First-principles data

[r²SCAN] fcc W: a-axis lattice constant = 4.021 Å, density ρ = 18.78 g/cm3, average nearest-neighbor distance = 2.843 Å, smallest separation between any tungsten atom and another atom = 2.843 Å; vs measured: W (Im-3m): density 19.3 g/cm³ (bulk); W (cubic close packed, Fm-3m): a = 4.17 Å (film, evaporated on to cold surface)
[PBE] WNi4 (space group No. 87) (remark: doubtful: it includes the strain energy of another functional's geometry): E_f = -0.1 eV atom⁻¹
[PBE] AuHgPb8 (space group No. 21), (010) plane strained biaxially by +3% (remark: doubtful): total energy per atom referenced to zero strain = 7.716 meV per atom
[r2SCAN+rVV10] Ga3B3N5As (space group No. 156): mean density of states in a window of roughly ±0.4 eV centred on EF = 0.098 states/eV per atom
[BLYP] VN (space group No. 194), at 9 gigapascals: N(EF) = 0.617 states/eV per atom, enthalpy relative to the rock-salt phase = -70.32 meV per atom
[PBE] NbP (space group P-6m2) (remark: without LO-TO splitting): highest-frequency Γ mode without LO–TO splitting = 359 cm-1; vs measured: NbP (non-centrosymmetric body-centred tetragonal (NbAs type), I41md): highest zone-centre phonon 389.2 cm⁻¹ (single crystal, 300 K, polarized micro-Raman)
[PBE] TiW2NbO8 (space group No. 47): E_f = -2.3 eV atom⁻¹
[PBE] PbCdSeTe (space group Pmm2): volume = 38 Å^3/atom
[PBE] In2NAs (space group No. 160), (11-20) plane strained biaxially by -1.5%: mean density of states in a window of roughly ±0.2 eV centred on EF = 0.184 states/eV per atom, total energy per atom referenced to zero strain = 4.214 meV per atom, mean in-plane stress (negative in compression) = -1.913 GPa
[PBE0@PBE] vacancy-ordered double perovskite Cs2SnCl6, (001) plane strained biaxially by +1%: calculated band gap = 4.7 eV; vs measured: unstrained Cs2SnCl6 (Fm-3m): optical gap 4.66 eV (diffuse reflectance)
[HSE06@PBE] SnO2 (space group No. 87): calculated Eg (direct) = 3.392 eV; vs measured: SnO2 (rutile, P42/mnm): band gap 3.8 eV (powder, UV-vis-NIR diffuse reflectance)
[PW91] TaMoN2 (space group No. 174): mean density of states in a window of roughly ±0.4 eV centred on EF = 0.524 states/eV per atom
[PBEsol+SOC] Sn3SSe2 (space group No. 164), constrained to the Pb3SSe2 lattice: mean density of states in a window of roughly ±0.2 eV centred on EF = 0.421 states/eV per atom
[PBE] In2Ga3N2As3 (space group No. 44), -1% uniaxial strain parallel to [100]: calculated band gap = 0.0 eV
[SevenNet-l3i5 (machine-learned potential)] BiPb2TaO6 (space group No. 25): E_f = -1.7 eV atom⁻¹
[PBEsol] LaBiFe2O6 (space group No. 146), (0001) plane strained biaxially by +1.6% (remark: doubtful): volume = 11 Å^3/atom